First-principles data

We ran GGA-PBEsol on TaLi<sub>2</sub>SbO<sub>6</sub> in R3, rhombohedral and found that its bulk modulus is 135 GPa.
When the rubidium copper telluride RbCuTe in P4/nmm, tetragonal (+1% biaxial strain in the (001) plane) is calculated with GGA-PBEsol, the volume is 28.5 Å³/atom.
We ran vdW-DF-cx on Zn6SeTe5 in P3m1 and found that its volume is 27.4 Å³/atom.
We ran PET-OMAD-S (machine-learned potential) on TaAl intermetallic in R-3m, rhombohedral and found that its volume is 16.8 Å³/atom.
We ran r²SCAN+D3(BJ) on SnMgO2 in P4mm and found that its volume is 17.3 Å³/atom.
We ran r²SCAN on the gallium aluminum nitride GaAlN<sub>2</sub> in P3m1, trigonal and found that its energy relative to the Pmn21 structure is 2.56 meV/atom.
When the tungsten titanium oxide WTiO<sub>4</sub> in P2<sub>1</sub>/c, monoclinic (+2% uniaxial strain along [100]) is calculated with GGA-PBE, the longest distance from Ti to its first shell of neighbours is 2.053 Å and the mean transverse strain is -0.678 %.
When Nb2SSeTe2 in No. 156 is calculated with LDA, the density of states within about 0.2 eV of the Fermi level is 1.067 states/eV per atom.
When the strontium iron oxide Sr<sub>4</sub>Fe<sub>6</sub>O<sub>13</sub> in Fmm2, orthorhombic is calculated with PBE+U, the lattice constant a is 13.38 Å, the lattice constant b is 13.39 Å and the lattice constant c is 9.461 Å.
We ran PBEsol+D3(BJ) on wurtzite BP in P63mc and found that its computed smallest direct gap is 2.680 eV. When BP (F-43m) is measured, the smallest direct gap is 4.25 eV (film, photo- and electroreflectance).
When B1 LiCl (+3% biaxial strain in the (110) plane) is calculated with GGA-PBEsol, the energy relative to the unstrained cell is 6.037 meV/atom and the mean in-plane stress, positive in tension is 2.061 GPa.
We ran PET-OMat-S (machine-learned potential) on ZnPbPSb in Pmm2 and found that its formation energy is 0.06 eV/atom.
We ran LAK on Ca3SbPO8 in R3m (remark: doubtful: it includes the strain energy of another functional's geometry) and found that its formation energy is -2.71 eV/atom.
When AlGaBN<sub>3</sub> in C222<sub>1</sub>, orthorhombic is calculated with WC (remark: doubtful: it includes the strain energy of another functional's geometry), the formation energy is -0.92 eV/atom.
When the aluminum phosphide AlP<sub>2</sub> in P6/mmm, hexagonal is calculated with GGA-PBE (remark: doubtful), the density of states within about 0.2 eV of the Fermi level is 0.422 states/eV per atom.
We ran HSE06@PBE on zinc-blende CdSe in F-43m and found that its computed smallest direct gap is 1.379 eV. When it is measured, the band gap is 1.7 eV (zincblende, 300 K).